Calculated properties

Q: What does PBEsol give for GeIr2Pt2Si3 (Pm, #6) (+3% strain applied along the [100] axis)?
A: The N(E) within ~0.2 eV of E_F is 0.192 states/eV per atom, the strain energy is 11.98 meV per atom and the axial stress under uniaxial loading (tensile positive) is 7.923 GPa.

Task: estimate the PBEsol result for a 2D sheet of NbSeTe.
Answer: N(E) within ~0.2 eV of E_F 0.959 states/eV per atom

Q: What does PBE give for CoNiTe2 (P-3m1, #164) (+1% strain applied along the [0001] axis)?
A: The N(E) within ~0.2 eV of E_F is 0.794 states/eV per atom, the mean Fermi velocity ⟨v_F⟩ is 3.298 10⁵ m/s, the strain energy is 0.671 meV per atom and the axial stress under uniaxial loading (tensile positive) is 1.134 GPa.

Q: What does WC give for HMoTi (Cm, #8)?
A: The N(E) within ~0.2 eV of E_F is 0.731 states/eV per atom and the mean Fermi velocity ⟨v_F⟩ is 3.545 10⁵ m/s.

Task: estimate the r2SCAN result for Fe6PdNi (P4/mmm) (-1.5% biaxial strain in the (001) plane).
Answer: N(E) within ~0.2 eV of E_F 0.697 states/eV per atom, spin polarization near the Fermi level -63.86 % and maximum site-projected spin moment 2.961 μB

Task: estimate the PBE+D3(BJ) result for ZrReS2Te2 (P-6m2) (remark: doubtful).
Answer: N(E) within ~0.2 eV of E_F 0.863 states/eV per atom and maximum site-projected spin moment 0.000 μB

Q: What does PBE give for Cu3Ni3Sn2 (Pmm2, #25) (shear strain of +4.5% between the [010] and [001] directions)?
A: The N(E) within ~0.2 eV of E_F is 0.537 states/eV per atom, the strain energy is 3.347 meV per atom and the shearing stress (τ) is 1.781 GPa.

Q: What does PBE give for BiAsSe4 (Cm)?
A: The N(E) within ~0.2 eV of E_F is 0.547 states/eV per atom.

Task: estimate the SCAN result for Se3TeWZr (P3m1, #156) (in the WMoSe3Te lattice).
Answer: N(E) within ~0.2 eV of E_F 0.316 states/eV per atom

Task: estimate the LDA result for rock salt gallium arsenide (Fm-3m, #225).
Answer: N(E) within ~0.2 eV of E_F 0.530 states/eV per atom, mean Fermi velocity ⟨v_F⟩ 9.826 10⁵ m/s and energy relative to zinc blende 277.2 meV per atom

Task: estimate the PBEsol result for beta-iron monoboride (under biaxial strain of +1.6% in the (001) plane, other dimensions fixed).
Answer: N(E) within ~0.2 eV of E_F 0.819 states/eV per atom, spin polarization near the Fermi level -72.99 %, maximum site-projected spin moment 1.221 μB, strain energy 8.013 meV per atom and average in-plane stress (tensile positive) 10.53 GPa
Experimentally, unstrained FeB (Pnma) has an ordered moment of 1.1 μB (for Fe, 4 K, magnetisation).

Q: What does revPBE give for TiBiFe2O6 (R3) (at 12 GPa)?
A: The N(E) within ~0.2 eV of E_F is 0.708 states/eV per atom and the maximum site-projected spin moment is 3.381 μB.

Q: What does PBEsol give for ZrS (P4/nmm) (-2.25% biaxial strain in the (001) plane)?
A: The N(E) within ~0.2 eV of E_F is 0.645 states/eV per atom.

Task: estimate the PBEsol result for Au3Co3Sn2 (R3m, #160).
Answer: N(E) within ~0.2 eV of E_F 0.829 states/eV per atom, spin polarization near the Fermi level -48.94 % and maximum site-projected spin moment 1.583 μB

Task: estimate the LDA result for Ti2Ru2CN (I-4m2).
Answer: N(E) within ~0.2 eV of E_F 0.680 states/eV per atom

Q: What does PBEsol give for Ta2N (P-3m1) (-1.2% uniaxial strain along [0001])?
A: The N(E) within ~0.2 eV of E_F is 0.366 states/eV per atom, the mean Fermi velocity ⟨v_F⟩ is 6.678 10⁵ m/s, the strain energy is 1.596 meV per atom and the axial stress under uniaxial loading (tensile positive) is -3.484 GPa.